According to DD-r²SCANH, Ga5AlSb6 (No. 156) has a calculated minimum direct energy gap of 0.761 eV.

According to DFT (LDA), AuLaO2 (No. 194) (remark: doubtful: the gap is so narrow that the bands may be crossed or inverted) has a calculated minimum direct energy gap of 0.571 eV.

Experimentally, unstrained Cu2SiS3 (Cc) has a band gap of 2.56 eV (powder). According to DD-PBE0, Cu2SiS3 (No. 44) (ε_biax = -2.25% in the (010) plane) has a calculated minimum direct energy gap of 1.318 eV.

Experiment gives SrO (Fm-3m) a smallest direct gap of 5.79 eV (at X, at an unstated temperature, by optical measurements, on a single crystal). According to TASK, rock-salt SrO (No. 225) has a calculated minimum direct energy gap of 4.982 eV.